Within MS0, the (010) surface of Rb2PdO2 [Immm] (6.1 Å film) is found to have an ionisation energy of 0.9 eV.

a (11-20)-oriented trigonal CoAs2O6 surface [P-31m, no. 162] (7.2 Å thick film) was studied in r²SCAN (remark: not the ground state), where its ionisation energy equals 6.7 eV.

The (11-20) surface of MgLuAlO4 [R3m] (6.7 Å film) was studied in BEEF-vdW, where its ionisation energy equals 5.8 eV.

Within rev-vdW-DF2, a two-dimensional crystal of monoclinic Hf4SnS10 [C2/m, no. 12] (2L) is found to have an ionisation energy of 6.6 eV.

Within r²SCAN, a (11-20)-oriented rhombohedral copper aluminum diselenide surface [R3m, no. 160] (7.9 Å thick film) is found to have an ionisation energy of 5.3 eV.

a (010)-oriented monoclinic BaSI surface [C2/m, no. 12] (9.5 Å thick film) was studied in GGA-PBEsol, where its ionisation energy equals 4.4 eV.

a (11-20)-oriented rhombohedral FrLuS2 surface [R-3m, no. 166] (9.9 Å thick film) was studied in GGA-PBEsol, where its ionisation energy equals 3.9 eV.

The point defect Se_Te in a sheet of tungsten ditelluride (12.5% Se doping) was studied in HISS+SOC (remark: doubtful), where its ionisation energy equals 4.8 eV.

a (110)-oriented cubic BaSrSi surface [F-43m, no. 216] (13.6 Å thick film) was studied in r²SCAN, where its ionisation energy equals 2.6 eV.

a (010)-oriented monoclinic GaAl3N2P2 surface [Cm, no. 8] (6.9 Å thick film) was studied in LDA, where its ionisation energy equals 5.3 eV.

Within HISS, a (010)-oriented monoclinic KAuCl2 surface [C2/m, no. 12] (14.8 Å thick film) is found to have an ionisation energy of 7.3 eV.

Within r²SCAN, a (010)-oriented orthorhombic SrCaZnAs2 surface [Cmc21, no. 36] (8.2 Å thick film) is found to have an ionisation energy of 2.6 eV.

Within r²SCAN, a sheet of YBr3 is found to have an ionisation energy of 7.9 eV.

Within LDA, the (001) surface of γ-CsPbI3 [Pnma] (8.8 Å film) is found to have an ionisation energy of 5.9 eV. In the lab, CsPbI3 (orthorhombic perovskite, Pnma) shows an ionisation energy of 6.25 eV (film, UPS with fitted band onset).

The (11-20) surface of RbLi2BiCl6 [R-3] (6.6 Å film) was studied in HSE06 (remark: doubtful: the cells may differ in a second way, such as a distortion that only some of them made, so their differences needn't come from the stated change), where its ionisation energy equals 7.8 eV.

a (110)-oriented cubic NaSrAs surface [F-43m, no. 216] (7.6 Å thick film) was studied in revTPSS, where its ionisation energy equals 3.6 eV.

The (100) surface of CdHgSSe [Pmn21] (10.6 Å film) was studied in BEEF-vdW, where its ionisation energy equals 5.9 eV.

A sheet of Ti2PdS6 [P-1] (3 layers) was studied in HSE06+D3, where its ionisation energy equals 6.2 eV.

a (110)-oriented tetragonal lithium chloride surface [P42/mnm, no. 136] (11.6 Å thick film) was studied in r²SCAN, where its ionisation energy equals 6.2 eV.

a (101)-oriented tetragonal Ba3In2O4S2 surface [I4/mmm, no. 139] (4.2 Å thick film) was studied in HSE06, where its ionisation energy equals 5.5 eV.

Within MS1, a (001)-oriented monoclinic Mg2GeSi2O8 surface [C2/m, no. 12] (15.2 Å thick film) is found to have an ionisation energy of 6.7 eV.

Within HSE06, the (0001) surface of SnGe [P63/mmc] (21.2 Å film, hydrogen-capped) is found to have an ionisation energy of 4.6 eV.

a (101)-oriented tetragonal rubidium hexaiodopalladate surface [I4/m, no. 87] (12.7 Å thick film) was studied in BLYP, where its ionisation energy equals 5.3 eV.

Within r2SCAN+SOC, the (100) surface of BeCdSe2 [Pmn21] (11.7 Å film) is found to have an ionisation energy of 6.0 eV.